Computed values

CdSbO2F in P2_1/c was studied in r2SCAN+rVV10, where its ΔEf equals -1.72 eV per atom. magnesium cobalt pyrophosphate in C2 was studied in r2SCAN+U, where its magnetization M equals 0.00 μ_B/atom. Within r²SCAN, lithium molybdate in R-3 is found to have a modulus of rigidity (G) of 18 GPa and a modulus of elasticity in tension of 48 GPa. Within HSE, K3GdBr3Cl3 in P2_1 is found to have a computed smallest direct gap of 5.86 eV and a computed band gap including spin-orbit coupling of 5.61 eV. Within r²SCAN, half-Heusler MgNiBi is found to have a calculated density of 8.14 g/cc, a formation energy ΔEcp relative to the most competing phases of -22 meV per atom, an E_coh of 3.09 eV per atom and a DOS at EF of 0.48 per eV per atom. Tl2BaSe2 in R-3m was studied in r2SCAN+rVV10, where its modulus of rigidity (G) equals 15 GPa and its modulus of elasticity in tension equals 39 GPa. Within the study of adsorption in HSE06+D4 (starting from r2SCAN+rVV10's structures), the (001) surface of ZrSe3 in P21/m is found to have a HSE06-D4 adsorption energy of CO of -0.13 eV. Ga3AlP4 in I-42m was studied in DD-r2SCANH with spin-orbit coupling, where its DD-r2SCANH minimum direct gap minus fundamental gap equals 0.03 eV. Interstitial As in YAl2N3 in Cmc21 was studied in r2SCAN, against HSE06's band edges, where its donor level below the CBM equals 1.09 eV, its acceptor ionization energy equals 2.30 eV and its distance of the deepest charge transition level from the closer band edge equals 1.19 eV. Tl5Nb2S4Cl9 in Immm was studied in HSE06 with spin-orbit coupling, where its HSE06 direct–fundamental gap difference including SOC equals 0.00 eV and its HSE06 band gap reduction due to spin-orbit coupling equals 0.02 eV. Experimentally, LiCrO2 (R-3m) has a bulk modulus of 161 GPa. Within r2SCAN+rVV10, O3-lithium chromium oxide is found to have a bulk modulus of 142 GPa. Fe2Ga in Pnma was studied in r²SCAN, where its formation energy E_f of the most favorable swap defect between two different elements equals 0.66 eV. Hf6AlN in R-3 was studied in r²SCAN, where its calculated density equals 12.09 g/cc, its formation energy ΔEcp relative to the most competing phases equals 102 meV per atom, its E_coh equals 6.38 eV per atom and its DOS at EF equals 0.76 per eV per atom. In experiments on Cu2ZnSiS4 (orthorhombic, wurtzite-derived, Pmn21), the band gap is 3.04 eV. Cu2ZnSiS4 in Pc was studied in HSE, where its computed E_gap equals 3.10 eV. The (201) surface of Sr2La2O5 in Cmce was studied in r²SCAN, where its surface formation energy equals 1.02 J m-2. the (11-3) TbNi3As2 surface in C2/m was studied in RPBE, where its H adsorption energy (RPBE) equals -0.54 eV, its S adsorption energy (RPBE) equals -1.66 eV and its hydrogen adsorption energy minus sulfur adsorption energy calculated with the RPBE functional equals 1.12 eV. Mg2O(SO4) in C2/m was studied in r²SCAN, where its ΔEf equals -2.29 eV per atom. LaIr2P in P6222 was studied in r²SCAN, where its modulus of rigidity (G) equals 51 GPa and its modulus of elasticity in tension equals 141 GPa. the (02-21) CoNiSb2 surface in P-3m1 was studied in r²SCAN, where its surface formation energy equals 1.04 J m-2. Hg(C5H3N6)2·2H2O in P2_1/c was studied in G0W0 with the Bethe-Salpeter equation (from r2SCAN), where its lowest direct excitonic transition energy from G₀W₀ and the Bethe–Salpeter equation equals 3.41 eV and its computed binding energy of the exciton associated with the optical gap equals 2.19 eV. Measurements on Mn3Si (Fm-3m) find a volume of 11.71 Å³/atom (diffraction). Within r²SCAN, trimanganese silicide in I4mm is found to have an average volume per atom of 12.6 A^3/atom. Ti3PtN in Cmcm was studied in r²SCAN, where its magnetization M equals 0.00 μ_B/atom. Within r2SCAN+rVV10, Ag16Sn7IrTe8S16 in Fmm2 is found to have a calculated density of 5.63 g/cc, a formation energy ΔEcp relative to the most competing phases of 110 meV per atom, an E_coh of 3.36 eV per atom and a DOS at EF of 0.00 per eV per atom. Within r²SCAN, Ir2Ge5 in C2/c is found to have a ΔEf of -0.15 eV per atom. K2CuTaO4 in P4/mmm was studied in r²SCAN, where its ΔEf equals -2.23 eV per atom. Within r²SCAN, LaMgAg4 in Cmmm is found to have a computed E_gap of 0.00 eV. the (113) LaPt2Ge2 surface in P4/nmm was studied in r2SCAN+rVV10, where its surface formation energy equals 1.41 J m-2. Experiment gives CuGaSe2 (I-42d) a band gap of 1.68 eV (chalcopyrite). Within HSE, chalcopyrite copper gallium diselenide in I-42d is found to have a computed E_gap of 1.35 eV. The (001) surface of Zr2TaC3 in I4/mmm was studied in r²SCAN, where its work function Φ equals 3.12 eV. SrRhSb in Pnma was studied in r²SCAN, where its average volume per atom equals 23.8 A^3/atom. Ac2SnTe in I4_1/amd was studied in r²SCAN, where its formation energy E_f of the most favorable swap defect between two different elements equals 0.31 eV. Within r²SCAN, SnGe3 in P-4m2 is found to have an average volume per atom of 25.8 A^3/atom.